Computed values

Q: What does r2SCAN meta-GGA give for the (101) face of MgZnGe$_2$P$_4$ [I$\bar{4}$]?
A: The surface energy γ is 0.85 J/m^2.

Task: estimate the r2SCAN+U result for CaMnTeO6 [P312].
Answer: E$_{form}$ -2.05 eV atom⁻¹

Q: What does RPBE give for the (0001) face of Ba$_8$Ta$_7$O$_{24}$ [P$\bar{3}$m1]?
A: The ΔE_C (RPBE) is 6.49 eV.

Q: What does HSE06 with spin-orbit coupling give for shandite Ni$_3$Sn$_2$S$_2$?
A: The theoretical band-gap energy is 0.00 eV.
Measurements on Ni3Sn2S2 (R-3m) find a band gap of 0 eV (metallic, no gap).

Q: What does r2SCAN+rVV10 give for In$_2$S$_5$ [C2/m]?
A: The mass density is 4.01 g/cc, the energy above the convex hull of competing phases is 196 meV atom⁻¹ and the atomization energy per atom is 3.31 eV atom⁻¹.

Task: estimate the r2SCAN+U result for La$_3$Mn$_2$Sb$_3$O$_{14}$ [R$\bar{3}$m].
Answer: bulk modulus B 163 GPa

Q: What does r2SCAN meta-GGA give for DyPtIn [Pnma]?
A: The shear modulus of elasticity is 30 GPa and the E is 83 GPa.

Task: estimate the r2SCAN meta-GGA result for Mg2PN3 [Cmc21].
Answer: average volume per atom 10.8 Å3/atom
In the lab, it shows a volume of 10.87 Å³/atom (diffraction).

Task: estimate the r2SCAN meta-GGA result for klockmannite CuSe.
Answer: E$_{form}$ -0.18 eV atom⁻¹
Measurements on CuSe (P63/mmc) find a formation enthalpy of -39.6 kJ/mol (at 298 K, by calorimetry).

Task: estimate the r2SCAN meta-GGA result for Ni$_{13}$Ga$_3$Ge$_6$ [P3$_1$21].
Answer: majority-minus-minority spin polarisation of the current 0.00 %, minimum directional plasma frequency 1.82 eV, plasma frequency maximized over polarization directions 2.51 eV, ρλ 29.0 10⁻¹⁶ Ω m², product of bulk resistivity and mean free path along the most favourable axis 22.7 10⁻¹⁶ Ω m² and worst-axis ρλ product 33.7 10⁻¹⁶ Ω m²

Task: estimate the r2SCAN meta-GGA result for La$_9$In$_3$O$_2$ [P$\bar{3}$m1].
Answer: largest site-resolved magnetic moment 0.14 μ_B, spontaneous magnetization 0.00 T, Fermi-level spin polarization magnitude 0.00 % and energy advantage of parallel spin alignment over the best alternative arrangement -24 meV per magnetic atom

Task: estimate the r2SCAN meta-GGA result for CsVN2 [Fd-3m].
Answer: E$_{form}$ -0.96 eV atom⁻¹

Task: estimate the r2SCAN+rVV10 result for K$_2$InBi [Pbcm].
Answer: shear modulus of elasticity 11 GPa and E 28 GPa

Q: What does PET-MAD, by classical dynamics give for HfZr$_5$C$_6$ [C2/m] (temperature: 1600)?
A: The average linear CTE (300–1600 K, MD with a universal MLIP) is 7.1 ppm/°C.

Q: What does PBE0 give for Ag2CuPO4 [P1]?
A: The average volume per atom is 13.4 Å3/atom.

Q: What does r2SCAN meta-GGA give for K8Li8Pb7AlF48 [P312] (remark: the magnetic order is undecided)?
A: The magnetic moment is 0.01 μ_B/atom.

Q: What does Boltzmann equation in the hybrid HSE06 give for baddeleyite-type HfO$_2$ (temperature: 300)?
A: The average lattice thermal conductivity at room temperature from the Boltzmann transport equation (HSE06) is 12.13 W/(m·K), the min. principal κ$_L$ (300 K, BTE, HSE06) is 10.32 W/(m·K), the κ$_L$,max/κ$_L$,min at room temperature (HSE06, BTE) is 1.28, the HSE06 mean relative line width of the phonon modes at room temperature from the Peierls-Boltzmann equation is 1.40 % and the wave-like tunneling fraction of κ$_L$ at room temperature from the Boltzmann transport equation with HSE06 is 3.00 %.
Experiment gives it a thermal conductivity of 1.14 W/(m K) (monoclinic).

Task: estimate the r2SCAN meta-GGA result for the (001) surface of Sm5TlGa2 [I4/mcm].
Answer: vacuum work function 3.47 eV

Task: estimate the the study of a defect (r2SCAN, along one configuration coordinate) result for Al on Hf's site in Hf(CN2)2 [Pbcn].
Answer: full width at half maximum of the defect emission at room temperature 0.61 eV and HR factor of the defect 10.7

Task: estimate the DFT (PBEsol) result for the (111) face of Nb$_5$Si$_3$ [I4/mcm].
Answer: vacuum work function 4.16 eV

Task: estimate the r2SCAN+U result for Sr$_8$Y$_3$Cu$_8$CrNb$_4$O$_{32}$ [P1] (remark: the magnetic order is undecided).
Answer: magnetic moment 0.05 μ_B/atom

Task: estimate the r2SCAN0 result for BiMg$_{15}$Si$_8$O$_{32}$ [R$\bar{3}$m] (remark: the magnetic order is undecided).
Answer: magnetic moment 0.02 μ_B/atom

Task: estimate the r2SCAN+rVV10 result for the (201) face of Sc$_2$HfS$_4$ [Cmmm].
Answer: vacuum work function 3.56 eV

Q: What does TASK give for YZn$_3$P$_3$ [P6$_3$/mmc]?
A: The excess of the minimum direct energy gap over E$_g$ (DFT, TASK functional) is 1.12 eV.